First-principles data

Within rSCAN, barium aluminum niobium oxide (Ba2AlNbO6) (Fm-3m, No. 225) is found to have an E_form of -3.23 eV/atom. Hg2Li2TeSe (C2/m, No. 12) was studied in r²SCAN, where its electron band mass equals 0.24 mₑ. MnFeInGa (Pmmm) (-1% biaxial strain in the (010) plane) was studied in r²SCAN (remark: without LO-TO splitting), where its highest Γ-point phonon frequency equals 229 cm-1. Sn2CaSrTeS3 (Pm, No. 6) was studied in vdW-DF2, where its harmonic average of the effective mass of holes over crystal directions equals 0.549 mₑ and its energy of mixing ΔE_mix (reference states: SrCaSn2Te4 and SrCaSn2S4, both in space group P2/m) equals 32.02 meV atom⁻¹. Within r²SCAN, SrIrCuZn intermetallic (R3m, No. 160) (-0.5% [1-100] uniaxial strain) is found to have a volume per atom of 21.2 Å³ per atom. Within GGA-PBEsol, ZnBa2TeO6 (Fm-3m, No. 225) is found to have a volume per atom of 13.4 Å³ per atom. Sr2RuGaN (P4/mmm) was studied in GGA-PBEsol, where its resistivity–mean free path product in the basal plane equals 17.47 10⁻¹⁶ Ω m², its out-of-plane (c-axis) ρλ product equals 15.61 10⁻¹⁶ Ω m², its VRH Poisson's ratio equals 0.280, its polycrystalline longitudinal elastic wave velocity vl equals 4.692 km s⁻¹, its transverse acoustic velocity vT in polycrystalline form equals 2.595 km s⁻¹ and its ΘD (elastic) equals 310.8 K. Within GGA-PBEsol, MgCo5 (P-62m) is found to have a ρ of 7.839 g/cm^3, a mean NN distance of 2.462 angstrom, a unit-cell edge length a of 4.381 angstrom, a lattice constant c of 4.064 angstrom and an average Co-site bond length (12 nearest neighbors) of 2.512 angstrom. Within optB86b-vdW, SnBe2SiP4 (I-4, No. 82) is found to have a theoretical electronic band gap of 0.86 eV. magnesium zinc mercury sulfide (MgZnHg2S4) (I-42m, No. 121) was studied in r²SCAN, where its theoretical electronic band gap equals 1.23 eV. AlLaCO (R-3m, No. 166) was studied in DFT-LDA, where its electron band mass equals 0.34 mₑ. Cu3Ni intermetallic (P6_3/mmc, No. 194) was studied in HISS+SOC, where its electronic density of states near the Fermi level (within about 0.2 eV) equals 0.262 states/eV per atom. Within GGA-PBEsol, Y3LaSb2Se2 (Pm, No. 6) ((100) biaxial strain, ε = -0.5%) (remark: without LO-TO splitting) is found to have a highest Γ-point phonon frequency of 194 cm-1. GaPO2S2 (P1, No. 1) was studied in WC, where its harmonic average of the effective mass of holes over crystal directions equals 1.035 mₑ. Within GGA-PBEsol, BaSrMg3O5 (Imm2) is found to have a volume per atom of 13.5 Å³ per atom. Within AM05, calcium zinc telluride (CaZnTe2) (P-31m, No. 162) is found to have a theoretical electronic band gap of 0.00 eV. Within r2SCAN+rVV10, Ge2As2Te5 (P-3m1, No. 164) is found to have a volume per atom of 27.4 Å³ per atom. Zn2CdMgTe2S2 (Cm, No. 8) was studied in r²SCAN, where its average distance between S and its 4 nearest neighbours equals 2.444 angstrom and its average distance between Te and its 4 nearest neighbours equals 2.722 angstrom. Within r²SCAN, ScZnRhO4 (Imma) (+1.5% biaxial strain in the (100) plane, other dimensions held) (remark: doubtful) is found to have a static relative permittivity of 13.9. orthorhombic BaSi2 (-2% [010] uniaxial strain) was studied in GGA-PBEsol, where its volume per atom equals 27.5 Å³ per atom. Experimentally, unstrained BaSi2 (Pnma) has a volume of 29.03 Å³/atom (diffraction). Within r2SCAN+D3(BJ)-ATM, La2SeO5 (Aem2, No. 39) is found to have a relative permittivity εr (electronic contribution, averaged over directions) of 3.704 and an orientationally averaged refractive index in the long-wavelength limit of 1.925. Within r2SCAN+D3(BJ), SiP (R3m, No. 160) (+3% [1-100] uniaxial strain) is found to have a volume per atom of 20.6 Å³ per atom. As measured, unstrained SiP (Cmc21) has a volume of 20.64 Å³/atom (293 K, diffraction). Within HSE, K2HfH6 (P-62m) (+1.5% biaxial strain in the (0001) plane, other dimensions held) is found to have a theoretical direct band gap of 5.226 eV. indium gallium aluminum phosphide (InGaAl2P4) (P-4m2, No. 115) was studied in GGA-PBEsol, where its theoretical electronic band gap equals 1.47 eV.